Computed values

r2SCAN+D3(BJ) run on ordered MoSe1.25Te0.75 (Pm, monoclinic) finished: calculated minimum vertical band gap = 1.057 eV
optB88-vdW run on PtS2 (platinum disulphide) (P-3m1, trigonal) finished: lowest optical phonon frequency at Γ (imaginary shown as negative) = 288.6 1/cm
r2SCAN meta-GGA run on ordered Sn0.25Si0.75O2 (C2, monoclinic) finished: calculated band gap = 4.04 eV
PBE+U run on RbGdMo2O8 (rubidium gadolinium bis(molybdate)) (C2/c, monoclinic) finished: largest on-site spin moment = 6.840 Bohr magnetons
r2SCAN meta-GGA run on InZn2LiSe4 (I-42m, tetragonal), at 0.5 GPa finished: cell volume per atom = 24.1 Å3/atom
HSE06@PBE run on GeSi13 (Cm), -3% biaxial strain in the (001) plane finished: calculated minimum vertical band gap = 1.573 eV
r2SCAN+rVV10 run on VMo3Se4Te4 (Cm, monoclinic), +1% uniaxial strain along [100], other dimensions held finished: avg. NN distance rNN = 2.583 angstrom, minimum first-shell distance around Se = 2.494 angstrom, largest Se–ligand distance in the first coordination shell = 2.544 angstrom
GGA-PBE run on Li2ZnOSe (P4/mmm), +2.4% uniaxial strain along [100], other dimensions held (remark: without LO-TO splitting) finished: highest optical phonon frequency at Γ = 489 1/cm
GGA-PBE run on MgCu2TiO4 (C2/m), +3% biaxial strain in the (100) plane finished: conduction-band effective mass = 1.04 m_0
HSE06@PBE run on ZrO2 (zirconium(IV) oxide) (Pca2_1, orthorhombic), -1% biaxial strain in the (001) plane finished: calculated minimum vertical band gap = 6.002 eV; vs experimental value: unstrained ZrO2 (monoclinic, P21/c): smallest direct gap 5.3 eV (electron energy loss spectroscopy)
AM05 run on Rh3PtNi2Al6 (P4mm), -0.75% biaxial strain in the (001) plane finished: near-Fermi-level density of states (DOS, window half-width ≈ 0.4 eV) = 0.378 states/eV per atom, total energy per atom referenced to zero strain = 0.472 meV/atom, mean in-plane normal stress in the tension-positive convention = -0.864 GPa
GGA-PBE run on orthorhombic tridymite (SiO2) (C2221), +3% biaxial strain in the (100) plane finished: cell parameter a = 5.143 angstrom, b = 9.191 angstrom, lattice constant c = 8.637 angstrom, calculated density = 1.955 g/cm^3, avg. NN distance rNN = 1.623 angstrom, minimum first-shell distance around Si = 1.622 angstrom; vs experimental value: SiO2 (C2221): a = 5.034, b = 8.755, c = 8.212 Å (diffraction, on the paper's own axes); unstrained SiO2 (α-tridymite, C2221): density 2.26 g/cm³ (natural mineral)
GGA-PBEsol run on CrN (chromium(III) nitride) (I4/mmm, tetragonal), -1% uniaxial strain along [001] finished: largest on-site spin moment = 2.106 Bohr magnetons, total energy per atom referenced to zero strain = 1.754 meV/atom, longitudinal stress in uniaxial tension (+) or compression (−) = -6.447 GPa; vs experimental value: unstrained CrN (phase not stated): ordered moment 2.36 μB (for Cr, 4.2 K, low-temperature distorted phase, neutron diffraction)
GGA-PBEsol run on NbLi3S4 (P-43m, cubic), +1.5% biaxial strain in the (001) plane finished: total energy per atom referenced to zero strain = 0.886 meV/atom, mean in-plane normal stress in the tension-positive convention = 0.462 GPa
r2SCAN meta-GGA run on MnCdSe2 (Pm, monoclinic), +3% biaxial strain in the (100) plane finished: cell volume per atom = 27.9 Å3/atom
GGA-PBE run on NbW2VS8 (Pmm2, orthorhombic), +2% uniaxial strain along [100], other dimensions held (remark: doubtful) finished: largest on-site spin moment = 1.179 Bohr magnetons
DFT-LDA run on Pb2HgSn2Te5 (P4mm), at 2 GPa finished: near-Fermi-level density of states (DOS, window half-width ≈ 0.2 eV) = 0.320 states/eV per atom
GGA-PBEsol run on ordered Hf0.75Zr0.25O2 (Amm2, orthorhombic), -2.4% uniaxial strain along [010], other dimensions held finished: total energy per atom referenced to zero strain = 8.509 meV/atom, longitudinal stress in uniaxial tension (+) or compression (−) = -10.15 GPa
LDA+U run on CdSnO2 (P4mm) finished: conduction-band effective mass = 0.36 m_0
GGA-PBEsol run on NiW (P4/mmm, tetragonal), -1.6% biaxial strain in the (001) plane finished: near-Fermi-level density of states (DOS, window half-width ≈ 0.2 eV) = 0.958 states/eV per atom, average Fermi velocity = 4.267 10⁵ m/s, total energy per atom referenced to zero strain = 8.037 meV/atom, mean in-plane normal stress in the tension-positive convention = -5.887 GPa
GGA-PBE run on NbPbO3 (Pm-3m, cubic) finished: cell volume per atom = 13.6 Å3/atom
rev-vdW-DF2 run on NbFeO2Se2 (P2/m, monoclinic), spins alternating (100) planes finished: net spin moment = 0.00 μB per atom
GGA-PBE run on Ga4NP3 (P-4m2, tetragonal), +4.5% shear strain between [100] and [001] finished: conduction-band effective mass = 0.08 m_0
PBE+D3(BJ) run on SbAlSe2Te (R3m, rhombohedral) finished: cell volume per atom = 25.3 Å3/atom
TASK run on ordered Al0.5Ga0.5P (P-4m2, tetragonal) finished: harmonic mean of the directional hole effective masses = 0.313 m_0
HSE06@PBE run on ordered In1.5Al0.5O3 (R3, rhombohedral) finished: calculated band gap = 3.31 eV
rSCAN run on Fe6CoPdNi2 (P4mm) finished: net spin moment = 2.05 μB per atom
rev-vdW-DF2 run on Nb7MoN8 (Pmm2) (remark: doubtful: it includes the strain energy of another functional's geometry) finished: formation enthalpy = -1.23 eV per atom
GFN1-xTB (tight binding) run on ordered Sn0.25Si0.25Ge0.5 (P3m1, trigonal), P3m1 order with 75% unlike pairs finished: cell volume per atom = 25.6 Å3/atom
SevenNet-0 (machine-learned potential) run on NbCu (P-6m2) finished: cell volume per atom = 15.8 Å3/atom
GGA-PBE run on InBBi2 (R3m, rhombohedral) (remark: doubtful) finished: average Fermi velocity = 6.433 10⁵ m/s
revPBE run on ordered Cd0.8Hg0.2Te (R3m, rhombohedral), -1.6% biaxial strain in the (0001) plane finished: cell volume per atom = 37.4 Å3/atom